Calculations on InAl<sub>2</sub>N<sub>3</sub> (space group P-3m1) with GW (G₀W₀@PBE) yield a calculated direct band gap of 3.987 eV.
With HSE06@PBE, we obtain for rock-salt BaSe (space group Fm-3m) a calculated direct band gap of 2.941 eV. As measured, BaSe (Fm-3m) has a smallest direct gap of 3.66 eV (NaCl structure, 2 K, at X).
With HSE06, we obtain for B3N2As (space group I-4m2) (-1% uniaxial strain along [100]) a calculated direct band gap of 1.722 eV.
With PBEsol, we obtain for antifluorite Mg<sub>2</sub>Si (ε_[111] = +0.8%, uniaxial) (remark: doubtful: the gap is so narrow that the bands may be crossed or inverted) a calculated direct band gap of 1.826 eV. Experiment gives unstrained Mg2Si (Fm-3m) a smallest direct gap of 2.17 eV (roughly, at 77 K, by reflectivity).
With HSE06@PBE, we obtain for HfSiC<sub>2</sub> (space group P3m1) (+1.6% (0001) biaxial strain, out-of-plane dimension fixed) a calculated direct band gap of 2.322 eV.
With TPSS, we obtain for ZnSr<sub>2</sub>N<sub>2</sub> (space group I4/mmm) a calculated direct band gap of 0.754 eV.
With HSE06, we obtain for Ca3NSb (space group Pm-3m) a calculated direct band gap of 1.123 eV.
With mBJ, we obtain for rhombohedral AlLaO<sub>3</sub> (space group R-3c) a calculated direct band gap of 4.546 eV. When it is measured, the band gap is 5.6 eV (single crystal, optical measurement).
With GW (G₀W₀@PBE), we obtain for zinc-blende InP (space group F-43m) (under 3 GPa pressure) a calculated direct band gap of 1.463 eV. When InP (cubic (-43m), F-43m) at ambient pressure is measured, the band gap is 1.35 eV.
Calculations on KI (space group Fm-3m) with GW (G₀W₀@PBEsol) yield a calculated direct band gap of 6.184 eV. In the lab, it shows a band gap of 6.3 eV (rocksalt, 80 K, direct, Γ15(3/2)-Γ1 interband threshold, optical absorption).
Calculations on rock-salt LiF with GW (G₀W₀@PBEsol) yield a calculated direct band gap of 13.57 eV. Measurements on it find a band gap of 14.0 eV (approximate value).
Calculations on ZnLiPS<sub>4</sub> (space group I-4) (under 4.5 GPa pressure) with HSE06 yield a calculated direct band gap of 4.023 eV.
With WC, we obtain for ordered Cd<sub>0.5</sub>Zn<sub>0.5</sub>Te (space group P-4m2) a calculated direct band gap of 0.766 eV.
With GFN1-xTB (tight binding), we obtain for AgCl (space group P6<sub>3</sub>mc) a calculated direct band gap of 2.659 eV. As measured, AgCl (phase not stated) has a smallest direct gap of 5.46 eV (4.2 K, exciton peak plus binding energy, optical absorption).
With HSE06@PBE, we obtain for rhombohedral NbKO<sub>3</sub> a calculated direct band gap of 4.828 eV.
Calculations on zinc-blende ZnSe ((111) in-plane biaxial strain of +1%) with LAK yield a calculated direct band gap of 2.003 eV. In experiments on unstrained ZnSe (F-43m), the band gap is 2.69 eV (direct).
With HSE06@PBE, we obtain for rutile SnO<sub>2</sub> (space group P4<sub>2</sub>/mnm) (ε_[001] = -1%, uniaxial) a calculated direct band gap of 2.795 eV. In experiments on SnO2 (P42/mnm), the band gap is 3.5 eV (n-type electrode).
Calculations on rock-salt SrSe (space group Fm-3m) with PBEsol yield a calculated direct band gap of 2.629 eV. Experiment gives it a smallest direct gap of 4.47 eV (NaCl structure, 2 K, at X).
With rev-vdW-DF2, we obtain for rock-salt CaO (space group Fm-3m) a calculated direct band gap of 4.070 eV. As measured, it has a smallest direct gap of 6.88 eV (NaCl structure, 2 K, at X).
With PBE, we obtain for CdCaC<sub>2</sub>O<sub>6</sub> (space group R-3) a calculated direct band gap of 4.156 eV.
With HSE06, we obtain for tetragonal perovskite TiPbO<sub>3</sub> a calculated direct band gap of 3.737 eV.
Calculations on AlIn<sub>2</sub>Sb<sub>3</sub> (space group P3m1) with GW (G₀W₀@PBE) yield a calculated direct band gap of 0.687 eV.
Calculations on Al<sub>3</sub>NP<sub>2</sub> (space group P3m1) with B3LYP yield a calculated direct band gap of 1.383 eV.
Calculations on defect chalcopyrite In<sub>2</sub>CdSe<sub>4</sub> with r2SCAN yield a calculated direct band gap of 1.392 eV. Measurements on it find a smallest direct gap of 1.49 eV (β, absorption edge).
Calculations on ordered AlAs<sub>0.5</sub>Sb<sub>0.5</sub> (space group P-4m2) (+2% (001) biaxial strain, out-of-plane dimension fixed) with HSE03 yield a calculated direct band gap of 1.198 eV.
Calculations on Na3As-type Na<sub>3</sub>P ((0001) in-plane biaxial strain of -1%) with r2SCAN yield a calculated direct band gap of 0.989 eV.
Calculations on Cu2InAlO4 (space group R-3m) with HSEsol yield a calculated direct band gap of 3.269 eV.
With PBEsol, we obtain for 4H-ZnS (space group P6<sub>3</sub>mc) a calculated direct band gap of 2.122 eV. Experiment gives ZnS (P63mc) a band gap of 3.85 eV (4H).
With HSE06, we obtain for GaCaSiH (space group P3m1) ((0001) in-plane biaxial strain of -1.5%) a calculated direct band gap of 1.983 eV.
Calculations on sphalerite-type CdSe with PW91 yield a calculated direct band gap of 0.476 eV. As measured, it has a band gap of 1.7 eV (sphalerite, 300 K, direct).
Calculations on KLaS2 (space group R-3m) (+3% biaxial strain in the (0001) plane) with LDA yield a calculated direct band gap of 2.790 eV.
Calculations on cubic ZnRbF<sub>3</sub> with GW (G₀W₀@PBE) yield a calculated direct band gap of 8.641 eV.